When Ga2Ge2Te5 (space group P-3m1, No. 164) is calculated with DFT (PBEsol), the calculated energy gap is 0.0 eV. We ran optB86b-vdW on MoAlN (space group P4/nmm, No. 129) (lattice fixed to that of NbAlN) and found that its electronic density of states near the Fermi level (within about 0.2 eV) is 0.553 states/eV per atom. We ran vdW-DF-cx on Pd2SiGe (space group P21) (-3% uniaxial strain along [010], other dimensions held) and found that its calculated energy gap is 0.0 eV. When Na4AgF3Br2 (space group Immm, No. 71) (+2% [010] uniaxial strain) is calculated with PBE0+D4, the calculated E_g^dir is 3.688 eV. We ran PET-OMAD-S (machine-learned potential) on HfZrCN (space group R3m, No. 160) (+2% (0001) biaxial strain, out-of-plane dimension fixed) and found that its strain energy is 16.16 meV/atom and its average in-plane stress (σ_xx + σ_yy)/2 (tensile > 0) is 10.34 GPa. We ran DFT (r2SCAN) on rutile VO2 (space group P42/mnm, No. 136) and found that its electronic density of states near the Fermi level (within about 0.4 eV) is 0.470 states/eV per atom, its degree of spin polarisation around E_F is 99.63 % and its largest local magnetic moment (spin contribution) is 1.127 Bohr magnetons. We ran DFT (LDA) on zinc-blende Si0.5Ge0.5 ((110) in-plane biaxial strain of +2.4%) (remark: without LO-TO splitting) and found that its highest phonon wavenumber at q = 0 (without LO–TO splitting) is 407 1/cm. Experimentally, Si0.5Ge0.5 (diamond-type random alloy, Fd-3m) has a highest zone-centre phonon of 490 cm⁻¹ (film, 300 K, Raman scattering). We ran DFT (PBE) on Ge2HfZrO6 (space group P4/mmm, No. 123) (remark: doubtful) and found that its effective mass of electrons is 0.29 mₑ. When Ge2SiC2 (space group R3m, No. 160) is calculated with DFT (PBEsol), the unit cell dimension a is 2.976 Å, the unit-cell edge length c is 51.05 Å, the mass per unit volume is 5.022 g/cm³ and the mean nearest-neighbour distance is 2.032 Å. When cubic CsPbBr3 (space group Pm-3m) is calculated with PET-OMAD-S (machine-learned potential), the cell volume per atom is 41 Å³ per atom. Experimentally, CsPbBr3 (Pm-3m) has a volume of 40.45 Å³/atom (diffraction). We ran DFT (PBEsol) on Cd2Zn2S3Se (space group P3m1, No. 156) (+0.5% [0001] uniaxial strain) and found that its calculated energy gap is 1.0 eV. We ran DFT (r2SCAN) on Cd6Te5Se (space group P31m) and found that its calculated energy gap is 1.1 eV. We ran DFT (PBEsol) on KScZr2O6 (space group Amm2, No. 38) and found that its effective mass of electrons is 1.45 mₑ. We ran hybrid DFT (HSE06) on AlBSb2 (space group C2/m, No. 12) and found that its calculated energy gap is 0.0 eV. When BaSrAs4O12 (space group P2/m, No. 10) is calculated with MACE-MPA-0 (machine-learned potential), the lowest optical-branch frequency at the BZ center (negative for an imaginary mode) is 66.65 1/cm. When 1T-HfSe2 (space group P-3m1) (+3.6% shear strain between [11-20] and [0001]) is calculated with PBE+D3(BJ), the strain energy is 1.441 meV/atom and the shear stress component is 0.532 GPa.